Benchmark for NaTaCl6 (P21/c)

Volume. Experiment gives 26.33 Å³/atom (diffraction). Calculations give 25.17 Å³/atom with r²SCAN+rVV10.